How well do first-principles methods describe Rb2VO(P2O7) (P212121)?

Volume
- calculated, r2SCAN+U: 16.09 Å³/atom
- expt.: 16.04 Å³/atom (diffraction)